Computed values

Crystal; Symmetry; System; Functional; Remark; Result; experiment
ordered HgS0.5Te0.5; R-3m; -; DFT-PBE; -; "density of electronic states g(E) within roughly 0.2 eV on either side of the Fermi level 0.517 states/eV per atom; ⟨vF⟩ 5.933 10⁵ m/s"; -
InAl2As3; P3m1; -; GW (G0W0 from LDA); -; theoretical bandgap 1.2 eV; -
Ga5AlAs6; P3m1; +1.2% biaxial strain in the (0001) plane; GLLB-SC; -; theoretical bandgap 0.9 eV; -
h-scandium nitride; -; -; MS2; doubtful: it includes the strain energy of another functional's geometry; formation energy -1.9 eV per atom; ScN (Fm-3m): formation enthalpy = -68 kcal/mol, or -1.47 eV/atom (298 K)
TiWO5; I4mm; -; DFT-PBE; doubtful; CBM effective mass 0.39 m₀; -
Mn2CuCdSb2; R3m; -; PET-OMat-S (machine-learned potential); -; average volume per atom 22 Å³ per atom; -
perovskite magnesium metagermanate; Pnma; -; DFT (LDA); -; theoretical bandgap 3.1 eV; MgGeO3 (Pbca): optical gap = 5.68 eV (polycrystal, 295 K, diffuse reflectance)
ordered CdSe0.5Te0.5; R3m; -; DFT-PBE; -; theoretical smallest valence-to-conduction band gap at the same k-point 0.237 eV; -
CdB4Sn; Pmmm; -; PET-MAD-S 1.6 (machine-learned potential); doubtful: it relaxed to a cell whose proportions differ from the given one's by over 8%; average volume per atom 12 Å³ per atom; -
Ag10Cu2Sn3Sb; Pm; +0.8% uniaxial strain along [010]; DFT-PBE; -; average volume per atom 19 Å³ per atom; -
ordered Ca0.5Ba0.5ZrO3; P4mm; -; DFT (LDA); -; formation energy -3.7 eV per atom; -
ordered W0.5Mo0.5S0.5Se1.5; -; ultrathin sheet; DFT-PBE; doubtful; electron affinity (EA) 3.6 eV; -